MgAg2SiS4 in No. 121 by GGA-PBEsol → V/N 21.1 Å^3/atom
MnFe3 in No. 25 by PET-OMat-S (machine-learned potential) → V/N 10.2 Å^3/atom
ordered Zr0.5Ti0.5Si in No. 26 by GGA-PBE → V/N 16.4 Å^3/atom
simple cubic elemental bismuth by PET-OMAD-S (machine-learned potential) → V/N 33.3 Å^3/atom [experiment: Bi (R-3m): volume 35.38 Å³/atom (diffraction)]
zinc tin trioxide (ZnSnO3) in No. 161, under biaxial strain of +3% in the (0001) plane by rigid-ion Morse (force field) → V/N 11.4 Å^3/atom
Au3Ag2In2Sn3 in No. 6, under 1.5 GPa pressure by r²SCAN → V/N 22.2 Å^3/atom
t-zirconium oxide, under 7.5 GPa pressure by PW91 → V/N 11.1 Å^3/atom [experiment: ZrO2 (P42/nmc) at ambient pressure: volume 11.13 Å³/atom (diffraction)]
tetragonal barium titanium oxide, under 5 GPa pressure by rigid-ion Morse (force field) (remark: doubtful) → V/N 12.5 Å^3/atom [experiment: BaTiO3 (P4mm) at ambient pressure: volume 12.86 Å³/atom (diffraction)]